When Cu₂Mn₃F₁₀ in P-1, no. 2 is calculated with r2SCAN+U, the cell volume per atom is 11.8 A^3/atom.
We ran PBE on Chevrel-phase lead molybdenum sulfide and found that its cell volume per atom is 19.2 A^3/atom. Experiment gives it a volume of 18.63 Å³/atom (diffraction).
We ran HSE06 on MgSO₄ (anhydrous magnesium sulfate) in I-42m, no. 121 and found that its cell volume per atom is 11.8 A^3/atom. In the lab, MgSO4 (Pnma) shows a volume of 11.35 Å³/atom (diffraction).
We ran r2SCAN+rVV10 on Cs₂AgHgCl₆ in I4/mmm, no. 139 and found that its cell volume per atom is 29.0 A^3/atom.
When LiPbF₃ in Pnma, no. 62 is calculated with r2SCAN+rVV10, the cell volume per atom is 11.8 A^3/atom.
When EuNi2B2C in I4/mmm is calculated with PBE, the cell volume per atom is 11.3 A^3/atom.
We ran r2SCAN+rVV10 on NaIrS₂ in R-3m, no. 166 and found that its cell volume per atom is 17.4 A^3/atom.
When matlockite-type strontium bromide fluoride in P4/nmm, no. 129 is calculated with PBE0, the cell volume per atom is 22.1 A^3/atom.